Formula & Space group & System & Theory & Result & experiment \\
\hline
CaIn2P2 & P6_3/mmc & - & PBEsol & lowest optical phonon frequency at Γ (imaginary shown as negative) 35.23 cm⁻¹ & - \\
CdMgSSe & P3m1 & - & PET-OMat-S (machine-learned potential) & bulk modulus B0 48 GPa & - \\
L10 AuCu & P4/mmm & -0.5% biaxial strain in the (001) plane & PBEsol & density of states within about 0.2 eV of the Fermi energy 0.274 states/eV per atom; average in-plane normal stress (+ tensile, − compressive) -0.856 GPa & - \\
TiSSe & P3m1 & - & PBE+D3(BJ) & D_calc 4.560 g/cm3; average distance from each atom to its closest neighbor 2.451 Å; a-axis lattice constant 3.418 Å; lattice parameter c 5.720 Å; average distance from the Ti site to its 6 nearest neighbors 2.477 Å & - \\
alpha-Si3N4 & - & -0.5% uniaxial strain along [11-20] & PBEsol & atomic volume 10.5 A^3/atom & unstrained Si3N4 (P31c): volume 10.49 Å³/atom (diffraction) \\
NbWAl6 & P4/mmm & at 16 GPa & LDA & theoretical energy gap 0.00 eV & - \\
PbMnCO4 & Pnma & - & PBE+U & atomic volume 14.5 A^3/atom & - \\
HfZr2TiSi4 & Pm & +2% biaxial strain in the (001) plane & PBE & maximum first-shell bond length around titanium 2.863 Å; strain perpendicular to the (001) plane -1.597 % & - \\